When GdV3O6 in P212121 is calculated with r2SCAN, the formation energy from the elements is -2.94 eV per atom. We ran r2SCAN on the (230) surface of Be4SeS3 in Pmn21 and found that its E_surf is 0.58 J/m². When rhombohedral Cu7Si6O18 in R3 is calculated with r2SCAN (remark: the magnetic order is undecided), the net magnetic moment μ is 0.16 μB/atom. When V2Se9 in C2/c is calculated with HSE06, the calculated smallest valence-to-conduction band separation at the same k-point is 1.74 eV. We ran r2SCAN on cubic Zr2TcFe in Fm-3m and found that its volume per atom is 16.9 Å3/atom. When tetragonal BiNb7B8O32 in I-42m is calculated with r2SCANh, the calculated energy gap is 3.24 eV. When orthorhombic GeSi4H2 in Cmcm is calculated with HSE06, the calculated smallest valence-to-conduction band separation at the same k-point is 1.51 eV and the calculated SOC-corrected band gap is 1.51 eV. We ran DD-RSH-CAM with spin-orbit coupling on tetragonal SrY2Te4 in I-42d and found that its calculated energy gap is 1.64 eV. We ran PBEsol on CsNi12CuZn9As2 in P4/mmm and found that its net magnetic moment μ is 0.00 μB/atom. When monoclinic Zn2Ga2S5 (100) in P21 is calculated with r2SCAN, the ionization potential (IP) is 6.12 eV. When triclinic AgIrO3 in P-1 is calculated with r2SCAN, the shear modulus μ is 22 GPa and the Young's modulus E is 60 GPa. When orthorhombic ZrAsP (101) in Pnma is calculated with r2SCAN, the E_surf is 1.16 J/m². We ran r2SCAN on cubic CaN8 in Im-3m (remark: with most of the surface rearranged) and found that its average surface energy of the equilibrium crystal shape is 0.18 J/m², its fractional area of the dominant set of symmetry-equivalent faces on the Wulff polyhedron is 100 %, its flatness of the equilibrium crystal habit is 1, its degree of elongation of the equilibrium particle shape is 1, its Wadell sphericity of the Wulff polyhedron is 0.90 and its E_f of a 5 nm nanoparticle is -0.159 eV per atom. We ran HSE06 on monoclinic LiMgCoO3 in C2/m and found that its calculated energy gap is 4.28 eV. When Sn5Te6 in C2/m is calculated with r2SCAN, the crystal density is 6.22 g/cc, the decomposition energy ΔEd (compound minus competing phases) is 11 meV atom⁻¹, the atomization energy per atom is 2.95 eV per atom and the electronic density of states at the Fermi level N(EF) is 0.45 per eV per atom. We ran r2SCAN on trigonal KSc3Zr2N6 in P-3m1 and found that its volume per atom is 12.8 Å3/atom. When monoclinic Tl2Ca11Co3(SeO3)16 in C2 is calculated with r2SCAN+U (remark: the magnetic order is undecided), the maximum local moment m_max is 2.50 μ_B, the saturation magnetization is 0.08 T and the ferromagnetic stabilization energy relative to the lowest competing magnetic order is 0.0 meV per magnetic atom. We ran PBE0 on brannerite CeTi2O6 and found that its calculated smallest valence-to-conduction band separation at the same k-point is 4.71 eV, its crystal density is 4.99 g/cc and its decomposition energy ΔEd (compound minus competing phases) is 2 meV atom⁻¹. Experimentally, it has a band gap of 2.7 eV. When rhombohedral Li2Ni5O6 in R-3m is calculated with r2SCAN+U+rVV10, the compression modulus is 146 GPa. We ran r2SCAN on orthorhombic BaNi2P4 in Cccm and found that its net magnetic moment μ is 0.00 μB/atom. We ran r2SCAN on monoclinic BaPrAlTiO6 in P21/m and found that its crystal density is 6.37 g/cc and its decomposition energy ΔEd (compound minus competing phases) is 29 meV atom⁻¹. We ran r2SCAN on trigonal Mg5Nb4O15 in P-3 and found that its volume per atom is 10.8 Å3/atom. When hexagonal Sc2Mg2Zr4Nb2Al9 in P-6m2 is calculated with r2SCAN, the net magnetic moment μ is 0.08 μB/atom. When Ca3TeSeS in Imm2 is calculated with HSEsol, the volume per atom is 26.4 Å3/atom. We ran r2SCAN+U+rVV10 on rhombohedral CrCl3 and found that its volume per atom is 22.2 Å3/atom. In experiments on CrCl3 (P3212), the volume is 22.60 Å³/atom (diffraction). When SiO2 in I-42d is calculated with r2SCAN, the crystal density is 2.23 g/cc, the decomposition energy ΔEd (compound minus competing phases) is 6 meV atom⁻¹ and the atomization energy per atom is 6.47 eV per atom. In the lab, SiO2 (phase not stated) shows a cohesive energy of 6.43 eV per atom (heats of formation). In the lab, SiO2 (α tridymite, C2/c) shows a density of 2270 kg/m³. When monoclinic GdAg11GaAs3Se16 in Cm is calculated with r2SCAN+rVV10 (remark: the magnetic order is undecided), the maximum local moment m_max is 6.98 μ_B, the saturation magnetization is 0.10 T and the ferromagnetic stabilization energy relative to the lowest competing magnetic order is -2 meV per magnetic atom. We ran r2SCAN on the (101) surface of monoclinic Lu12Zr10O34(BO4)(PO4) in Cm (remark: perhaps lowered by a distortion) and found that its E_surf is 1.21 J/m². When cubic TlPaO3 in Fd-3m is calculated with r2SCAN, the net magnetic moment μ is 0.00 μB/atom. We ran HSE06 with spin-orbit coupling where it matters, averaged at 300 K, over all directions on orthorhombic MgBe4Se2S3 in Imm2 and found that its direction-averaged hole mass from HSE06 is 0.51 m_0. When hexagonal NaMg4Al in P-6m2 is calculated with r2SCAN+rVV10, the formation energy from the elements is 0.08 eV per atom. We ran r2SCAN on orthorhombic Ho2Ni2Cu (011) in Immm (no spin) and found that its E_surf is 1.42 J/m².